With DFT (r2SCAN), we obtain for CsAlTiO4 (F-43m) an energy of formation of -3.08 eV/atom.
Calculations on Cu2Pb3Si2S8 (C2) with r2SCAN+rVV10 yield an energy of formation of -0.60 eV/atom.
Calculations on Al2Sc2ZnO7 (Pm) with DFT (r2SCAN) yield an energy of formation of -3.23 eV/atom.
Calculations on ZrTeI (Pmmn) with r2SCAN+rVV10 yield an energy of formation of -1.07 eV/atom.
With DFT (r2SCAN), we obtain for SnZrTe (P4/nmm) an energy of formation of -0.78 eV/atom.
When CsPbI3 (Pnma) is measured, the formation enthalpy is -538.9 kJ/mol (solution calorimetry in DMSO). With r2SCAN+rVV10, we obtain for cesium lead iodide (P4/mmm) an energy of formation of -1.11 eV/atom.
Calculations on ScAlO3 (R3m) with r2SCAN+rVV10 yield an energy of formation of -3.59 eV/atom.
Calculations on Bi5Mg6Ba3Sb (Pnma) with hybrid DFT (HSE06) yield an energy of formation of -0.76 eV/atom.
Calculations on delafossite AgScO2 (R-3m) with r2SCAN+rVV10 yield an energy of formation of -2.53 eV/atom.
Calculations on VCr3Li2O8 (R-3m) with r2SCAN+U yield an energy of formation of -2.37 eV/atom.
With DFT (r2SCAN), we obtain for defect chalcopyrite CdAl2Se4 (I-4) an energy of formation of -0.97 eV/atom.
With r2SCAN+rVV10, we obtain for TaZrS4 (P2/m) an energy of formation of -1.46 eV/atom.
Calculations on Sb3O4Cl (P4/mmm) with DFT (r2SCAN) yield an energy of formation of -1.20 eV/atom.
With DFT (r2SCAN), we obtain for ZnPr2GeO6 (R-3) an energy of formation of -2.75 eV/atom.
With DFT (r2SCAN), we obtain for ordered Na0.2Li0.8H (R-3m) an energy of formation of -0.40 eV/atom.
With DFT (r2SCAN), we obtain for cesium stannate (Cmcm) an energy of formation of -1.75 eV/atom.